{"compound": "potassium lanthanum osmium oxide (KLa₂OsO₆)", "space_group": "P2₁/c, No. 14", "method": "r2SCAN shifted to the HSE06 gap", "n(589 nm) at 4° from c": 2.12, "refractive index at 589 nm for light polarized along b": 2.18, "refractive index at 589 nm for light polarized almost perpendicular to the bc plane": 2.22}
{"compound": "Sr₄BiPI₂", "space_group": "P2/m, No. 10", "method": "r2SCAN shifted to the HSE06 gap+SOC", "refractive index at 589 nm for light polarized along b": 2.65, "n(589 nm, E ⊥ ab)": 2.70, "n (E ∥ a, λ = 589 nm)": 2.89}
{"compound": "bismuth tungsten oxide (Bi₃WO₇)", "space_group": "C2, No. 5", "method": "r2SCAN+U shifted to the HSE06 gap", "refractive index at 589 nm normal to the bc plane": 2.77, "refractive index at 589 nm for light polarized along b": 2.81, "refractive index along the c axis at 589 nm": 3.45}
{"compound": "Cs₄HI₂Br", "space_group": "P2/m, No. 10", "method": "r2SCAN+rVV10 shifted to the HSE06 gap", "refractive index at 589 nm for light polarized along b": 1.71, "refractive index for 589 nm light polarised at an angle of 5° to the a-axis": 1.71, "589 nm index of refraction with vibration direction nearly normal to (001)": 1.72}
{"compound": "C₁₂H₁₃O₉Rb", "space_group": "P1̄, No. 2", "method": "r2SCAN+rVV10 shifted to the HSE06 gap", "refractive index for 589 nm light polarised at an angle of 10° to the b-axis": 1.63, "refractive index for 589 nm light polarised at an angle of 20° to the a-axis": 1.67, "n(589 nm) at 34° from c": 1.68}
{"compound": "rubidium copper fluoride (Rb₄CuF₇)", "space_group": "C2/m, No. 12", "method": "r2SCAN shifted to the HSE06 gap", "refractive index for 589 nm light polarised at an angle of 8° to the a-axis": 1.53, "589 nm index of refraction with vibration direction nearly normal to (001)": 1.68, "refractive index at 589 nm for light polarized along b": 1.75}
{"compound": "C10H6Br4Cl2CoN2", "space_group": "P-4b2", "method": "r2SCAN+rVV10 shifted to the HSE06 gap", "ordinary-ray index of refraction at a wavelength of 589 nm": 1.94, "refractive index along the c axis at 589 nm": 1.72}
{"compound": "LiTl₂SbSe₄", "space_group": "I4̄, No. 82", "method": "r2SCAN+rVV10 shifted to the HSE06 gap", "ordinary-ray index of refraction at a wavelength of 589 nm": 3.61, "refractive index along the c axis at 589 nm": 3.11}
{"compound": "Fr₂VSe₂S", "space_group": "C2/m, No. 12", "method": "r2SCAN+rVV10 shifted to the HSE06 gap", "refractive index at 589 nm for light polarized along b": 2.05, "refractive index for 589 nm light polarised at an angle of 11° to the a-axis": 2.36, "n(589 nm) at 48° from c": 2.50}
{"compound": "rubidium silver neptunium telluride (RbAgNpTe₃)", "space_group": "Cmcm, No. 63", "method": "r2SCAN+rVV10 shifted to the HSE06 gap", "n (E ∥ a, λ = 589 nm)": 3.21, "refractive index at 589 nm for light polarized along b": 2.70, "refractive index along the c axis at 589 nm": 2.93}
{"compound": "NaLiFe₂Si₄O₁₂", "space_group": "C2, No. 5", "method": "r2SCAN+U shifted to the HSE06 gap", "n(589 nm, E ⊥ ab)": 1.76, "refractive index at 589 nm for light polarized along b": 1.78, "n (E ∥ a, λ = 589 nm)": 1.80}
{"compound": "TaOBrCl2", "space_group": "C2/m", "method": "r2SCAN+rVV10 shifted to the HSE06 gap", "refractive index for 589 nm light polarised at an angle of 41° to the a-axis": 2.14, "refractive index at 589 nm for light polarized along b": 2.17, "n(589 nm) at 15° from c": 2.31}
{"compound": "thallium silver calcium chloride (Tl₂AgCaCl₅)", "space_group": "Cmc2₁, No. 36", "method": "r2SCAN+rVV10 shifted to the HSE06 gap", "n (E ∥ a, λ = 589 nm)": 2.02, "refractive index at 589 nm for light polarized along b": 2.02, "refractive index along the c axis at 589 nm": 2.00}
{"compound": "barium tantalum oxide (Ba₂Ta₂O₇)", "space_group": "Cmcm, No. 63", "method": "r2SCAN shifted to the HSE06 gap", "n (E ∥ a, λ = 589 nm)": 2.07, "refractive index at 589 nm for light polarized along b": 2.05, "refractive index along the c axis at 589 nm": 2.13}
{"compound": "Th₃N₄ (trithorium tetranitride)", "space_group": "R3̄m, No. 166", "method": "r2SCAN shifted to the HSE06 gap", "ordinary-ray index of refraction at a wavelength of 589 nm": 2.92, "refractive index along the c axis at 589 nm": 2.82}
{"compound": "CaLaFeWO6", "space_group": "P1", "method": "r2SCAN+U shifted to the HSE06 gap", "refractive index for 589 nm light polarised at an angle of 46° to the a-axis": 2.38, "n(589 nm) at 21° from c": 2.47, "refractive index for 589 nm light polarised at an angle of 47° to the b-axis": 2.55}
{"compound": "lead scandium indium bromide (PbScInBr₆)", "space_group": "P312, No. 149", "method": "r2SCAN+rVV10 shifted to the HSE06 gap", "ordinary-ray index of refraction at a wavelength of 589 nm": 2.21, "refractive index along the c axis at 589 nm": 2.15}
{"compound": "Mg₃PdO₂(BO₃)₂", "space_group": "C2/m, No. 12", "method": "r2SCAN shifted to the HSE06 gap", "refractive index for 589 nm light polarised at an angle of 42° to the a-axis": 2.21, "refractive index at 589 nm for light polarized along b": 2.33, "n(589 nm) at 43° from c": 2.47}
{"compound": "C₂₂H₂₄N₂O₆", "space_group": "P1̄, No. 2", "method": "r2SCAN+rVV10 shifted to the HSE06 gap", "refractive index for 589 nm light polarised at an angle of 50° to the a-axis": 1.57, "refractive index for 589 nm light polarised at an angle of 40° to the a-axis": 2.00, "n(589 nm) at 23° from c": 2.16}
{"compound": "Ca2Mn3O8", "space_group": "C2/m", "method": "r2SCAN+U shifted to the HSE06 gap", "refractive index at 589 nm normal to the bc plane": 2.17, "refractive index along the c axis at 589 nm": 2.33, "refractive index at 589 nm for light polarized along b": 2.37}
{"compound": "Ba₂CaPo₃", "space_group": "P3̄m1, No. 164", "method": "r2SCAN shifted to the HSE06 gap+SOC", "ordinary-ray index of refraction at a wavelength of 589 nm": 3.20, "refractive index along the c axis at 589 nm": 3.24}
{"compound": "Ge2N3H", "space_group": "Cmc21", "method": "r2SCAN shifted to the HSE06 gap", "n (E ∥ a, λ = 589 nm)": 2.00, "refractive index at 589 nm for light polarized along b": 2.03, "refractive index along the c axis at 589 nm": 2.02}
{"compound": "lanthanum bismuth oxide (La₂BiO₅)", "space_group": "C2, No. 5", "method": "r2SCAN shifted to the HSE06 gap", "refractive index for 589 nm light polarised at an angle of 30° to the a-axis": 2.22, "index of refraction at 589 nm for light polarized almost perpendicular to the ac-plane": 2.25, "n(589 nm) at 35° from c": 2.25}
{"compound": "LiGaSnF6", "space_group": "P312", "method": "r2SCAN shifted to the HSE06 gap", "ordinary-ray index of refraction at a wavelength of 589 nm": 1.65, "refractive index along the c axis at 589 nm": 1.66}
{"compound": "hexagonal perovskite rubidium nickel trichloride", "method": "r2SCAN+U shifted to the HSE06 gap", "ordinary-ray index of refraction at a wavelength of 589 nm": 1.75, "refractive index along the c axis at 589 nm": 1.79, "experiment": "refractive index 1.693 (at 589 nm, in the basal plane, grain immersion in white light), refractive index 1.796 (at 589 nm, along c, grain immersion in white light)"}
{"compound": "lithium yttrium plutonium telluride (Li₃Y₂PuTe₆)", "space_group": "C2/m, No. 12", "method": "r2SCAN+rVV10 shifted to the HSE06 gap", "589 nm index of refraction with vibration direction nearly normal to (001)": 2.87, "refractive index for 589 nm light polarised at an angle of 6° to the a-axis": 3.06, "refractive index at 589 nm for light polarized along b": 3.12}
{"compound": "BiScO₃ (bismuth scandium oxide)", "space_group": "R3m, No. 160", "method": "r2SCAN shifted to the HSE06 gap", "ordinary-ray index of refraction at a wavelength of 589 nm": 2.24, "refractive index along the c axis at 589 nm": 2.20}
{"compound": "yttrium silver tungsten oxide (YAgW₂O₈)", "space_group": "P1, No. 1", "method": "r2SCAN shifted to the HSE06 gap", "refractive index for 589 nm light polarised at an angle of 17° to the b-axis": 2.12, "refractive index for 589 nm light polarised at an angle of 15° to the a-axis": 2.21, "n(589 nm) at 48° from c": 2.33}
{"compound": "SrVO₂(PO₄)", "space_group": "P2₁/c, No. 14", "method": "r2SCAN shifted to the HSE06 gap", "n(589 nm) at 39° from c": 1.88, "refractive index for 589 nm light polarised at an angle of 40° to the a-axis": 1.97, "refractive index at 589 nm for light polarized along b": 2.02}
{"compound": "BaAg₂MgV₂O₈", "space_group": "P3̄, No. 147", "method": "r2SCAN shifted to the HSE06 gap", "ordinary-ray index of refraction at a wavelength of 589 nm": 2.11, "refractive index along the c axis at 589 nm": 2.16}
{"compound": "mercury tin bromide (Hg₂SnBr₆)", "space_group": "P1̄, No. 2", "method": "r2SCAN+rVV10 shifted to the HSE06 gap", "refractive index for 589 nm light polarised at an angle of 33° to the b-axis": 2.29, "n(589 nm) at 41° from c": 2.36, "n(589 nm) at 50° from c": 2.48}
{"compound": "Tl₂Fe(CO₃)₂", "space_group": "C2/m, No. 12", "method": "r2SCAN+U+rVV10 shifted to the HSE06 gap", "n(589 nm, E ⊥ ab)": 1.94, "refractive index for 589 nm light polarised at an angle of 15° to the a-axis": 2.21, "refractive index for 589 nm light polarised at an angle of 15° to the b-axis": 2.21}